rutile SnO2 in P42/mnm, #136, Pnnm before geometry optimization by DFT-r2SCAN => formation energy -1.9 eV/atom; vs observed: formation enthalpy -580.7 kJ/mol (tetragonal, 298 K)
cubic Mg2AgGe in F-43m, #216 by PBE+D3 (remark: doubtful: it includes the strain energy of another functional's geometry) => formation energy -0.1 eV/atom
hexagonal ZrN in P63/mmc, #194 by DFT-PBEsol => formation energy -1.6 eV/atom; vs observed: ZrN (rock-salt, Fm-3m): formation enthalpy -88 kcal/mol (298 K)
epsilon-HfH2 in I4/mmm, #139 by DFT-PBE => formation energy -0.5 eV/atom; vs observed: formation enthalpy -133 kJ/mol (298 K)
orthorhombic WMo2 in Fmmm, #69 by LAK (remark: doubtful: it includes the strain energy of another functional's geometry) => formation energy 0.0 eV/atom
Fe9Ga2Al in I4/mmm by PET-OMat-S (machine-learned potential) => formation energy -0.1 eV/atom
trigonal Ni2PI in P3m1, #156 by MACE-MPA-0 (machine-learned potential) (remark: doubtful: it relaxed to a cell whose proportions differ from the given one's by over 8%) => formation energy -0.1 eV/atom
YPdGa2 in Cmmm by DFT-PBE => formation energy -0.7 eV/atom
B2 TiCu in Pm-3m, #221 by DFT-r2SCAN (remark: doubtful: it includes the strain energy of another functional's geometry) => formation energy -0.1 eV/atom; vs observed: TiCu (P4/nmm): formation enthalpy -22.25 kJ/mol (calorimetry)
hexagonal TaNbP2 in P-6, #174 by DFT-PBE => formation energy -0.5 eV/atom
In5Ga3Te8 in P3m1 by rev-vdW-DF2 => formation energy -0.3 eV/atom
Ba2FeTaO6 in P4/mmm by DFT-r2SCAN (remark: doubtful: it includes the strain energy of another functional's geometry) => formation energy -2.8 eV/atom
Ba2Hf7O16 in R-3 by DFT (LDA) (remark: doubtful: it includes the strain energy of another functional's geometry) => formation energy -3.9 eV/atom
cubic Ba7CaSn8O24 in Pm-3m, #221 by SevenNet-l3i5+D3(BJ) (machine-learned potential) => formation energy -2.3 eV/atom
monoclinic Hf2TaNb2C5 in C2/m, #12 by DFT-PBEsol => formation energy -0.8 eV/atom
IrCuAl in Fmmm by DFT (LDA) (remark: doubtful: it includes the strain energy of another functional's geometry) => formation energy 0.0 eV/atom